PET-OMat-S (machine-learned potential) gives SnGeSiS6 (Cc, #9) (at p = 2 GPa) a cell volume per atom of 23.6 Å³ per atom. PBE predicts that In2AlN3 (P3m1, #156) (+2% biaxial strain in (0001), no Poisson relaxation) (remark: doubtful: the gap is so narrow that the bands may be inverted) has a hole conductivity effective mass (directional harmonic mean) of 0.171 m_e. PBEsol predicts that Ga3AlP4 (P-4m2, #115) has a cell volume per atom of 20.2 Å³ per atom. PBE gives B20 MnGe (+1.5% biaxial strain in (001), no Poisson relaxation) a density of states N(E) averaged over approximately EF ± 0.2 eV of 0.387 states/eV per atom, a spin polarization near the Fermi level of -41.22 % and a largest on-site spin moment of 2.372 μB. When unstrained MnGe (B20 cubic, P213) is measured, the ordered moment is 1.83 μB (for Mn, 10 K, neutron powder diffraction).